Computed values

MoNbO5 (Amm2), -1.5% (001) biaxial strain | PBEsol | electronic density of states near the Fermi level (within about 0.2 eV): 0.310 states/eV per atom | spin polarization ratio near the Fermi energy: -4.46 % | elastic strain energy: 7.743 meV per atom | direction-averaged in-plane stress σ_ip (positive for tension): -6.235 GPa
Fe3Co2 (R-3m) | PBE | electronic density of states near the Fermi level (within about 0.2 eV): 1.089 states/eV per atom | spin polarization ratio near the Fermi energy: -63.15 % | largest single-site spin moment (m_max): 2.565 μ_B
AlZnSc2 (P4/mmm) | PBEsol | electronic density of states near the Fermi level (within about 0.2 eV): 0.633 states/eV per atom | average v_F: 3.227 10⁵ m/s
Co (Fm-3m) | r2SCAN+rVV10 | electronic density of states near the Fermi level (within about 0.2 eV): 0.647 states/eV per atom | average v_F: 5.395 10⁵ m/s | spin polarization ratio near the Fermi energy: -61.15 % | largest single-site spin moment (m_max): 1.869 μ_B; vs expt.: Co (cubic close-packed (fcc), nanocrystalline, Fm-3m): ordered moment = 1.8 μB (film, 21.6 nm, for Co, 300 K, SQUID magnetometry)
AgGeF6 (P-1) | PBE | electronic density of states near the Fermi level (within about 0.2 eV): 0.623 states/eV per atom
Zr3S4 (Cmmm), under biaxial strain of +3% in the (100) plane, other dimensions fixed | PBE | electronic density of states near the Fermi level (within about 0.2 eV): 0.528 states/eV per atom | direction-averaged in-plane stress σ_ip (positive for tension): 5.897 GPa
NiFe7 (Im-3m), +0.8% (111) biaxial strain | PBE | electronic density of states near the Fermi level (within about 0.2 eV): 0.929 states/eV per atom | spin polarization ratio near the Fermi energy: -24.97 % | largest single-site spin moment (m_max): 2.619 μ_B | elastic strain energy: 1.246 meV per atom | direction-averaged in-plane stress σ_ip (positive for tension): 2.482 GPa
ZrSe (P63/mmc), on the lattice of ZrTe | LDA | electronic density of states near the Fermi level (within about 0.2 eV): 0.520 states/eV per atom
SnNiAg2 (F-43m) | PBE | electronic density of states near the Fermi level (within about 0.2 eV): 0.456 states/eV per atom | average v_F: 7.377 10⁵ m/s
WN (P-62m) | revPBE | electronic density of states near the Fermi level (within about 0.2 eV): 0.809 states/eV per atom
ReMo (P3m1) | PW91 | electronic density of states near the Fermi level (within about 0.2 eV): 1.129 states/eV per atom | average v_F: 3.733 10⁵ m/s
GeSiCSn (Pmm2) | PBE | electronic density of states near the Fermi level (within about 0.2 eV): 0.265 states/eV per atom | average v_F: 8.322 10⁵ m/s